First-principles data

| formula | space group | case | functional | remark | result | measured |
|---|---|---|---|---|---|---|
| orthorhombic Y2Au2Zn | Cmmm | - | WC | - | density of electronic states g(E) within roughly 0.2 eV on either side of the Fermi level 0.779 states/eV per atom | - |
| tetragonal Fr2CsH3 | I4/mmm | lattice fixed to that of Fr2RbH3 | TASK | - | theoretical minimum direct band gap 4.242 eV | - |
| Rh5Ni | P4/mmm | -1% uniaxial strain along [001] | r²SCAN-L | - | V/N 13 Å3/atom | - |
| rock-salt sodium fluoride | - | biaxially strained by +1.5% in the (111) plane | PBEsol+D3 | - | V/N 12 Å3/atom | unstrained NaF (Fm-3m): volume = 12.44 Å³/atom (303 K, diffraction) |
| Ge | Cmcm | - | MS-PBEl | - | V/N 19 Å3/atom | Ge (Fd-3m): volume = 22.63 Å³/atom (diffraction) |
| hexagonal MoRu2Ni | P-6m2 | P = 4.5 GPa | DFT-HSE06 | - | V/N 13 Å3/atom | - |
| cubic YTiF6 | Fm-3m | - | DFT-r2SCAN | - | net magnetization 0.1 Bohr magnetons per atom | - |
| rhombohedral Na2PbSnCl6 | R3 | - | vdW-DF2 | doubtful | conduction-band effective mass 1.48 m0 | - |